First-principles data

When In2Te3 (F-43m) is measured, the volume is 35.18 Å³/atom (diffraction). In2Te3 (indium sesquitelluride) [No. 1] was studied in rVV10, where its volume equals 34.5 Å³ per atom.
Cobalt-site aluminum (AlCo) (site 1 of 2) in cobalt nickel silicide Co3NiSi8 [No. 123] (on 1 of 12 sublattice sites) was studied in MS-B86bl, where its density of states within about 0.4 eV of the Fermi level equals 0.216 states/eV per atom.
Within HISS, the (010) facet of Nb3Mo2Ru intermetallic [No. 65] (thickness t = 20.2 Å) is found to have a density of states within about 0.2 eV of the Fermi level of 0.465 states/eV per atom.
Within TASK, the titanium rhodium nickel antimonide Ti2RhNiSb2 [No. 160] is found to have a density of states within about 0.4 eV of the Fermi level of 0.807 states/eV per atom.
A neutral Sn vacancy (14-fold site) in NbCo2Sn [Pmma] (32-atom cell) was studied in r2SCAN, where its density of states within about 0.4 eV of the Fermi level equals 0.280 states/eV per atom, its spin polarisation near the Fermi level equals 76.63 %, its net spin moment of the cell equals 19.97 μB and its largest spin moment on one atom equals 1.396 μB.
HfZrTiIn intermetallic [No. 47] was studied in PBEsol+DMFT, where its largest lasting moment of a d shell in the paramagnet equals 0.297 μB, its largest instantaneous moment of a d shell equals 1.670 μB and its mass enhancement of the quasiparticles equals 1.132.
Within r2SCAN, CrIr2Rh [Ama2] is found to have a lattice constant a of 4.308 Å, a lattice constant b of 9.384 Å, a lattice constant c of 5.408 Å, a density of 16.39 g/cm³, a mean distance to the nearest neighbour of 2.654 Å and a shortest distance between two atoms of 2.652 Å.
Mn3FePt4Ni5 [Cm] was studied in PBEsol (remark: not the ground state), where its volume equals 12.5 Å³ per atom.